DFT results

Compound & Symmetry & Case & expt. & Theory & Remark & Computed E_g^dir [eV] \\
\hline
monoclinic MgGeO2 & C2/m & at 20 GPa & - & HSE06@PBE & - & 3.896 \\
hexagonal GeZnSSe & P-6m2 & at 3 GPa & - & HSE06@PBE & - & 0.952 \\
zincblende aluminium phosphide & F-43m & -0.8% biaxial strain in the (001) plane & unstrained AlP (F-43m): smallest direct gap = 3.62 eV (experimental value from Madelung's handbook) & GW (G0W0 from PBE) & - & 4.038 \\
In2GaN3 & P-3m1 & +1.5% biaxial strain in the (10-10) plane & - & LDA & - & 0.679 \\
tetragonal ordered Ba0.5Sr0.5TiO3 & P4/mmm & on the lattice of BaSrHf2O6 & Ba0.5Sr0.5TiO3 (alloy, Pm-3m): smallest direct gap = 3.96 eV (film, optical transmittance) & rSCAN & - & 2.149 \\
orthorhombic TaVO5 & Pmn21 & +3% biaxial strain in the (100) plane, other dimensions held & - & PBE & - & 1.863 \\
ordered As2Se1.5S1.5 & - & sheet, +1% uniaxial strain along a shortest lattice vector & - & PBE & - & 2.139 \\
Ga5Al3Se6S2 & P3m1 & - & - & r²SCAN+D3(BJ) & - & 1.489 \\
trigonal AlBN2 & P-3m1 & - & - & HSE06 & - & 3.442 \\
trigonal GaBNP & P3m1 & - & - & HSE06 & - & 1.345 \\
orthorhombic Ba2SrTi3O9 & Cmmm & - & - & PBEsol & - & 1.919 \\
cubic cesium tin triiodide & Pm-3m & - & - & r2SCAN & - & 0.506 \\
monoclinic ordered Sn0.5Si0.5O2 & C2 & +1% uniaxial strain along [100] & - & HSE06@PBE & - & 4.669 \\
Cd2InAl3O8 & Cm & - & - & HSE06@PBE & - & 2.787 \\
PbCdS2 & Cm & - & - & r²SCAN+rVV10 & doubtful: the gap is so narrow that the bands may be crossed or inverted & 1.448 \\
monoclinic Ca2YInTe5 & P21 & - & - & HSE06@PBE & - & 1.558 \\